DFT results

| crystal | space group | system | functional | average volume per atom [Å^3/atom] | measured |
|---|---|---|---|---|---|
| hexagonal niobium diboride | - | - | r2SCAN meta-GGA | 9.2 | - |
| SiGe4C3 | I-42m | +4.5% equibiaxial strain in (100) | r2SCAN meta-GGA | 14.9 | - |
| Rb3TaSeTe3 | Cm | Cm order with 47% unlike pairs | HSE06 hybrid DFT | 42.9 | - |
| C6NH6Br3 | P21/m | -2% biaxial strain in the (001) plane | rev-vdW-DF2 | 13.6 | unstrained C6NH6Br3 (P21/m): volume 14.00 Å³/atom (133 K, diffraction) |
| MgYPd intermetallic | P6_3/mmc | - | r2SCAN meta-GGA | 21.6 | - |
| vanadium molybdenum phosphide VMoP2 | P6_3/mmc | - | PET-OMat-S (machine-learned potential) | 13.9 | - |
| Nb8Ru intermetallic | I4/mmm | - | PET-OMat-S (machine-learned potential) | 17.8 | - |
| Ag4In3SbO4S4 | I4mm | - | DFT (PBEsol) | 16.2 | - |
| magnesium indium hafnium oxide MgIn2HfO6 | R-3 | - | r²SCAN0 | 12.1 | - |
| K2TaNbO6 | Cm | -1% uniaxial strain along [001] | PET-OMAD-S (machine-learned potential) | 12.7 | - |
| RhPt5 intermetallic | P4/mmm | - | DFT (PBEsol) | 14.8 | - |
| Ga2Al4P5As | P3m1 | -1.5% equibiaxial strain in (0001) | GFN1-xTB (tight binding) | 21.3 | - |
| Ir7Hg | Fm-3m | -1% biaxial strain in the (111) plane | DFT (PBEsol) | 14.5 | - |
| HgZn2SeTe2 | C222 | - | MACE-MPA-0 (machine-learned potential) | 26.6 | - |
| HfZrAl4 | F-43m | - | PET-OMAD-S (machine-learned potential) | 17.1 | - |
| ThCr2Si2-type BaPd2As2 | I4/mmm | at 1.5 GPa | r2SCAN meta-GGA | 20.9 | - |